PbSb2O6-type calcium metaantimonate by r2SCAN → energy of formation -2.07 eV per atom
Pb2MoO5 [C2/m] by HSE06 → energy of formation -1.61 eV per atom [lab value: formation enthalpy -1274 kJ/mol (298.15 K, solution calorimetry)]
Au6 Nd1 Si2 [P4/mmm] by r2SCAN → energy of formation -0.39 eV per atom
Pd2 Sb1 Te1 [P6̄m2] by r2SCAN → energy of formation -0.40 eV per atom
B3 Ge2 Ni8 [Pmmn] by r2SCAN+rVV10 → energy of formation -0.32 eV per atom
Li1 Nb2 O5 [P1] by r2SCANh → energy of formation -2.77 eV per atom
Cu1 Mg1 Se3 [C2/c] by r2SCAN → energy of formation -0.43 eV per atom
CuCNTe [R3m] by HSE06 → energy of formation 0.30 eV per atom